Calculated properties

Task: estimate the DFT-HSE06 result for Pd4Pt5 [I4/mmm].
Answer: computed band gap 0.0 eV

Task: estimate the DFT-PBEsol result for the (10-10) surface of Au5Al [P-62m] (4.3 Å film) (remark: doubtful: the k-mesh, or the interpolation on it, may be too coarse).
Answer: workfunction 5.0 eV

Task: estimate the DFT-HSE06 result for angelellite (Fe4As2O11) (remark: not the ground state).
Answer: computed width of the largest electronic gap close to EF 2.444 eV, computed electronic gap between occupied and empty levels 2.444 eV and largest single-site spin moment (m_max) 4.156 μB
In experiments on it, the ordered moment is 3.34 μB (for Fe, neutron powder diffraction).

Task: estimate the r2SCAN+D3(BJ) result for the (11-20) RbPtO6I surface [P312] (slab thickness = 7.8 Å).
Answer: surface formation energy 1.2 J m⁻²

Q: What does SevenNet-0 (machine-learned potential) give for neutral antisite vanadium on the Ti sublattice (site 2 of 2) in ZrTi2VN4 [F222] (32-atom supercell, elemental reference states) (remark: doubtful)?
A: The defect formation enthalpy ΔHf is 1.6 eV.

Q: What does MS-PBEl give for the (11-20) Ag2GaAl4 surface [R-3m] (slab thickness = 4.5 Å)?
A: The density of states N(E) averaged over approximately EF ± 0.2 eV is 0.343 states/eV per atom.

Q: What does DFT-PBEsol give for a substitutional Co impurity at the Ru site (CoRu) (14-fold site) in Ru3AuAl4 [Pmmm] (1 of 12 replaced)?
A: The density of states N(E) averaged over approximately EF ± 0.4 eV is 0.253 states/eV per atom.

Task: estimate the DFT-r2SCAN result for the (001) Au2Pd3Sn2 surface [C2/m] (slab thickness = 19.6 Å).
Answer: workfunction 4.6 eV

Task: estimate the DFT-PBEsol result for InGa3Al3N7 [Cm].
Answer: harmonic average of the effective mass of holes over crystal directions 0.710 m0 and formation energy referenced to the Imm2 phases of In4Al3N7 and Ga4Al3N7 12.32 meV per atom

Q: What does HSE06+D3(BJ) give for As substituting for Se in Mo3VS6Se2 [Imm2] (1 in 4)?
A: The density of states N(E) averaged over approximately EF ± 0.4 eV is 0.290 states/eV per atom.

Q: What does DFT-PBEsol give for BaMg2CuIn [Fmm2]?
A: The crystallographic density Dx is 4.660 g/cm³.

Q: What does DFT-r2SCAN give for a substitutional Cu impurity at the In site (CuIn) in Pd3In [Pm-3m] (25% Cu substitution)?
A: The density of states N(E) averaged over approximately EF ± 0.4 eV is 0.801 states/eV per atom.

Q: What does DFT-r2SCAN give for the (100) ScAsTe surface [P4/nmm] (slab thickness = 9.7 Å)?
A: The average nearest-neighbor distance is 2.833 Å, the film thickness t from the outermost nuclear positions is 8.175 Å and the min. internuclear distance is 2.673 Å.

Q: What does DFT-r2SCAN give for the (001) surface of Sc5Rh6Ga [Immm] (13.3 Å film)?
A: The workfunction is 4.0 eV.

Q: What does HSE12 give for the (10-10) surface of MgHfSn2 [R-3m] (8.6 Å film)?
A: The computed band gap is 0.0 eV.

Q: What does TASK give for the (001) Li4SeO5 surface [C2/c] (slab thickness = 3.9 Å)?
A: The electron affinity (EA) is 0.9 eV.

Task: estimate the DFT-PBEsol result for a substitutional Hf impurity at the Ti site (HfTi) (8-fold site) in hexagonal pentatitanium trisilicide (1 of 30 replaced).
Answer: substitution energy 0.7 eV

Task: estimate the PET-OMat-S (machine-learned potential) result for the (010) Ca5LaN4 surface [C2/m] (slab thickness = 3.6 Å).
Answer: surface formation energy 0.6 J m⁻²

Task: estimate the DFT-r2SCAN result for CoPd8 [I4/mmm].
Answer: total magnetic moment per atom 0.6 μ_B/atom

Q: What does DFT-HSE06 give for the (10-11) corundum-type vanadium sesquioxide surface (slab thickness = 4.0 Å)?
A: The total magnetic moment per atom is 0.4 μ_B/atom.

Q: What does DFT-r2SCAN give for a substitutional Cl impurity at the Se site (ClSe) (site 2 of 5) in ordered Hg0.4Zn0.6Se [Cm] (1 of 15 replaced)?
A: The computed width of the largest electronic gap close to EF is 0.519 eV and the computed electronic gap between occupied and empty levels is 0.000 eV.

Q: What does rVV10 give for a neutral S-on-Te antisite (site 3 of 3) in Mo4S3Se2Te3 [Pm] (24-atom cell, from the pure elements)?
A: The defect formation enthalpy ΔHf is -1.1 eV.

Q: What does GW (G0W0@r2SCAN) give for a neutral missing O atom (VO) (site 3 of 4) in silver arsenate [P-1] (supercell of 32 atoms)?
A: The computed width of the largest electronic gap close to EF is 1.934 eV and the computed electronic gap between occupied and empty levels is 1.934 eV.
When Ag3AsO4 (P-43n) is measured, the optical gap is 1.55 eV (from a Tauc plot for direct transitions, at an unstated temperature, by diffuse reflectance, on a powder).

Task: estimate the DFT-PBEsol result for a substitutional Pb impurity at the Nb site (PbNb) in ferroelectric lithium niobate [R3c] (1 of 8 replaced).
Answer: net spin magnetisation per cell 1 μB and largest single-site spin moment (m_max) 0.127 μB

Task: estimate the MS2 result for a substitutional Pd impurity at the Al site (PdAl) in B2 nickel monoaluminide [Pm-3m] (1 of 16 replaced).
Answer: density of states N(E) averaged over approximately EF ± 0.4 eV 0.455 states/eV per atom

Task: estimate the TASK result for SrNiS3 [P63/mmc].
Answer: density of states N(E) averaged over approximately EF ± 0.4 eV 0.375 states/eV per atom

Task: estimate the vdW-DF2 result for a neutral Cu-on-S antisite (5-fold site) in KThCuS3 [Cmcm] (36-atom cell, from the pure elements) (remark: doubtful: it includes the strain energy of another functional's geometry).
Answer: defect formation enthalpy ΔHf 4.2 eV

Task: estimate the DFT-HSE06 result for the (110) surface of AuBi [Fm-3m] (14.4 Å film).
Answer: computed band gap 0.0 eV

Q: What does WC give for Ta3W4Mo2 [P-3m1]?
A: The density of states N(E) averaged over approximately EF ± 0.2 eV is 0.469 states/eV per atom.

Task: estimate the DFT (LDA) result for the (110) Ca3Mg2Al surface [P4/mmm] (slab thickness = 5.4 Å).
Answer: density of states N(E) averaged over approximately EF ± 0.2 eV 1.075 states/eV per atom

Q: What does DFT-PBEsol give for a neutral Ag-on-Pt antisite in PtAgF6 [R-3] (32-atom cell, from the pure elements)?
A: The defect formation enthalpy ΔHf is 1.7 eV.

Task: estimate the PET-MAD-S 1.6 (machine-learned potential) result for ordered Zn0.5Cd0.5Se [Pmn2_1].
Answer: cell volume per atom 26 Å^3/atom